First-principles data

[DFT-r2SCAN] hexagonal LaCl₃ (#176), neutral Liᵢ, calculated in a cell of 24 atoms: largest displacement magnitude among host-lattice atoms = 0.150 angstrom
[DFT-r2SCAN] RuTe₂ (#205), neutral Ru_Te, calculated in a cell of 24 atoms: total magnetic moment per cell = 2 μB, largest local magnetic moment (spin contribution) = 1.266 μB
[DFT-r2SCAN] Zr2CSn MAX phase (P63/mmc), B substituting for C, 1 in 8: mean density of states in a window of roughly ±0.4 eV centred on EF = 0.362 states/eV per atom
[r2SCAN+D3(BJ)] Sn₄TeS₃Se₄ (#156), two-dimensional (2D) nanosheet, 2 ML: average nearest-neighbour interatomic distance = 2.658 angstrom, thickness between the outermost atoms = 9.729 angstrom, avg. interlayer spacing = 6.297 angstrom
[SevenNet-l3i5+D3(BJ) (machine-learned potential)] Al2InGa3As6 (P31m): atomic volume = 23.8 Å³/atom
[DFT-PBEsol] krutaite (CuSe₂): atomic volume = 18.5 Å³/atom; vs observed: CuSe2 (Pnnm): volume 20.40 Å³/atom (diffraction)
[DFT-PBEsol] Ti₅CP₄ (#12), neutral Vac_Ti (site 3 of 3), 30-atom supercell, referenced to the pure elements: E_form = 4.44 eV
[DFT-PBE] ScAl₂P₃(11-20) surface (#187), 5.4 Å thin film: computed band gap = 0.00 eV
[HSE06@PBE] stishovite (SiO2) (P42/mnm), (100) surface, 4.2 Å film: computed band gap = 6.51 eV; vs observed: bulk SiO2 (P42/mnm): optical gap 8.75 eV (single crystal, 290 K, optical absorption threshold)
[optB88-vdW] TiSnSe₄ (#10), two-dimensional (2D) nanosheet, layer count 1: cleaving energy = 0.37 J/m^2
[PET-OMAD-S (machine-learned potential)] ZrTiS₄ (#11): atomic volume = 18.1 Å³/atom
[SCAN] Sn2AsPCl2 (Pm), sheet, 1 layer (remark: doubtful): CBM depth below vacuum = 4.12 eV
[DFT-PBEsol] Ga₆P₅As (#156), Se_P (site 1 of 5), substitution level 1/15: unit-cell edge length a = 3.894 angstrom, c = 18.99 angstrom, doped-site bond distance d_avg, averaged over the 4 nearest neighbours = 2.531 angstrom, ΔV/V (per-atom volumes) = 1.456 %
[HSE06@PBE] MoO₃-II (#11): computed band gap = 3.35 eV; vs observed: MoO3 (Pnma): band gap 2.8 eV (powder, diffuse reflectance)
[HSE06+D3(BJ)] CdI2-type MgI₂: computed minimum vertical band gap = 4.760 eV
[DFT-PBE] PtSeTe, neutral Vac_Se (site 1 of 3) in a sheet, calculated in a cell of 36 atoms: thickness between the outermost atoms = 14.24 angstrom, average displacement of first-nearest-neighbor atoms away from the defect site = 0.078 angstrom, largest displacement magnitude among host-lattice atoms = 0.199 angstrom